{"compound": "mercury zinc sulfide Hg₂ZnS₃", "space_group": "I4̄m2", "method": "r²SCAN", "theoretical direct gap E_g,dir [eV]": 0.464}
{"compound": "hafnium tantalum carbide HfTaC₂", "space_group": "Cm", "system": "under biaxial strain of -2% in the (001) plane", "method": "GGA-PBE", "DOS near E_F (about ±0.4 eV) [states/eV per atom]": 0.254, "strain energy per atom [meV per atom]": 20.23, "average in-plane stress (tensile positive) [GPa]": -14.18}
{"compound": "NaCl-type tin antimonide", "system": "under biaxial strain of +3% in the (001) plane", "method": "GGA-PBEsol", "DOS near E_F (about ±0.2 eV) [states/eV per atom]": 0.501, "average Fermi velocity [10⁵ m/s]": 12.41, "strain energy per atom [meV per atom]": 21.09, "average in-plane stress (tensile positive) [GPa]": 3.886}
{"compound": "chalcopyrite AGSe", "method": "GGA-PBEsol", "volume [A^3/atom]": 24.3, "expt.": "volume 24.42 Å³/atom (diffraction)"}
{"compound": "strontium zirconium silicide SrZrSi₂", "space_group": "Amm2", "system": "under biaxial strain of +1% in the (001) plane", "method": "GGA-PBEsol", "theoretical band gap [eV]": 0.00}
{"compound": "CuGaSeTe", "space_group": "Cc", "system": "+2% biaxial strain in the (100) plane, other dimensions held", "method": "GGA-PBE", "strain energy per atom [meV per atom]": 7.574, "average in-plane stress (tensile positive) [GPa]": 2.339}
{"compound": "α-NaAlO2", "space_group": "R-3m", "method": "LDA+U", "theoretical direct gap E_g,dir [eV]": 5.204}
{"compound": "PbSnTe2", "space_group": "P4/mmm", "method": "GGA-PBE", "volume [A^3/atom]": 34.0}
{"compound": "KF", "space_group": "Fm-3m", "method": "PET-OMAD-S+D3(BJ) (machine-learned potential)", "volume [A^3/atom]": 17.9, "expt.": "volume 19.11 Å³/atom (diffraction)"}
{"compound": "tantalum tungsten molybdenum nitride TaWMo₂N₄", "space_group": "P3m1", "method": "PET-OMat-S (machine-learned potential)", "minimum optical phonon frequency ω_min at the Γ point (imaginary modes negative) [cm⁻¹]": 58.55}
{"compound": "cobalt nickel silicide Co₂NiSi₆", "space_group": "P3̄m1", "method": "GGA-PBE", "remark": "doubtful: it includes the strain energy of another functional's geometry", "formation energy from the elements [eV atom⁻¹]": -0.43}
{"compound": "ZrSiO4", "space_group": "F-43m", "method": "SevenNet-l3i5 (machine-learned potential)", "volume [A^3/atom]": 24.1, "expt.": "ZrSiO4 (I41/amd): volume 10.88 Å³/atom (diffraction)"}
{"compound": "SiGe", "space_group": "P6̄m2", "system": "at p = 2 GPa", "method": "SCAN", "volume [A^3/atom]": 20.9}
{"compound": "GeSi₅", "space_group": "Imm2", "system": "under uniaxial strain of +3% in the [001] direction, other dimensions fixed", "method": "GW (G0W0 from PBE)", "theoretical direct gap E_g,dir [eV]": 1.649}
{"compound": "scandium indium nitride ScInN₂", "space_group": "P3m1", "method": "GGA-PBEsol", "remark": "without LO-TO splitting", "maximum zone-center phonon frequency (no LO-TO splitting) [cm⁻¹]": 560}
{"compound": "magnesium nickel oxide MgNiO₂", "space_group": "P3m1", "method": "GGA-PBE", "remark": "doubtful", "net magnetic moment μ [μ_B/atom]": 0.50}
{"compound": "beta-Ag2Te", "space_group": "P21/c", "system": "+0.8% biaxial strain in the (010) plane", "method": "GGA-PBE", "volume [A^3/atom]": 23.6, "expt.": "unstrained Ag2Te (P21/c): volume 22.56 Å³/atom (297 K, diffraction)"}
{"compound": "layered hexagonal AlN", "space_group": "P63/mmc", "system": "+1.5% biaxial strain in the (10-10) plane", "method": "rev-vdW-DF2", "volume [A^3/atom]": 10.1, "expt.": "unstrained AlN (P63mc): volume 10.43 Å³/atom (diffraction)"}
{"compound": "Hf-Zr compound HfZr", "space_group": "Pm3̄m", "method": "GGA-PBE", "DOS near E_F (about ±0.2 eV) [states/eV per atom]": 1.837, "average Fermi velocity [10⁵ m/s]": 3.732, "relative energy E_rel (reference: P6̄m2 structure) [meV per atom]": 134.4}
{"compound": "LaScSi₂O₇", "space_group": "C2", "system": "(001) biaxial strain, ε_∥ = -3%, ε_⊥ = 0", "method": "GGA-PBE", "nearest-neighbor distance averaged over all atoms [angstrom]": 1.726, "shortest Sc–neighbor distance in the first coordination shell [angstrom]": 2.037, "d_max from Sc to its first coordination shell [angstrom]": 2.170}
{"compound": "InGaSSe", "system": "two-dimensional (2D) nanosheet, biaxial in-plane strain ε = +0.75%", "method": "HSE06@PBE", "theoretical direct gap E_g,dir [eV]": 2.186}
{"compound": "alpha-cesium chromium trichloride", "system": "spin-polarized, FM", "method": "GGA-PBE", "net magnetic moment μ [μ_B/atom]": 0.80}
{"compound": "zirconium titanate (ZrTiO₄)", "space_group": "R3̄m", "method": "GGA-PBEsol", "unit-cell edge length a [angstrom]": 3.515, "lattice constant c [angstrom]": 16.80, "density [g/cm³]": 5.628, "nearest-neighbor distance averaged over all atoms [angstrom]": 2.088, "expt.": "ZrTiO4 (orthorhombic, Pbcn): density 5.06 g/cm³"}
{"compound": "Lu-Ag-In compound LuAg₂In", "space_group": "Fm3̄m", "method": "vdW-DF-C09", "DOS near E_F (about ±0.2 eV) [states/eV per atom]": 0.360, "average Fermi velocity [10⁵ m/s]": 7.723}
{"compound": "GeSb₂Se₂Te₂", "space_group": "Imm2", "method": "GGA-PBEsol", "volume [A^3/atom]": 28.5}
{"compound": "strontium lead titanium oxide SrPbTi₂O₆", "space_group": "P4/mmm", "method": "GGA-PBE", "volume [A^3/atom]": 12.4}
{"compound": "Ti-Ta-Ru compound TiTaRu₂", "space_group": "P4/mmm", "method": "DFT-LDA", "remark": "doubtful: it includes the strain energy of another functional's geometry", "formation energy from the elements [eV atom⁻¹]": -0.54}
{"compound": "HZO (HfZrO₄)", "space_group": "Pc", "system": "(001) biaxial strain, ε_∥ = -1.5%, ε_⊥ = 0", "method": "GGA-PBEsol", "theoretical band gap [eV]": 4.05}
{"compound": "Ga₂AsBi", "space_group": "R3m", "method": "MACE-MPA-0 (machine-learned potential)", "relative energy E_rel (reference: P3m1 structure) [meV per atom]": -6.70}
{"compound": "hcp Sc", "space_group": "P63/mmc", "method": "vdW-DF2", "minimum optical phonon frequency ω_min at the Γ point (imaginary modes negative) [cm⁻¹]": 127.1}
{"compound": "CsInOS", "space_group": "Pmm2", "system": "at 1.5 GPa", "method": "GGA-PBE", "d_max from Cs to its first coordination shell [angstrom]": 2.826, "ΔV/V [%]": -3.613}
{"compound": "Sn₃SO₆", "space_group": "Cmcm", "method": "rev-vdW-DF2", "effective mass of electrons [mₑ]": 0.75}